hexagonal HfAl (P-6m2) | PBE | formation energy per atom -0.2 eV/atom [expt.: HfAl (Cmcm): formation enthalpy = -79.79 kJ/mol (direct synthesis calorimetry)]
rhombohedral InAlO3 (R3m) | r2SCAN (remark: doubtful: it includes the strain energy of another functional's geometry) | formation energy per atom -2.1 eV/atom
WC (P63mc) | vdW-DF2 (remark: doubtful: it includes the strain energy of another functional's geometry) | formation energy per atom 0.4 eV/atom [expt.: WC (hexagonal, P-6m2): formation enthalpy = -38.1 kJ/mol, or -0.197 eV/atom (298 K, error above 10%)]
tetragonal NbIrAl2 (I-4m2) | r2SCAN | formation energy per atom -0.5 eV/atom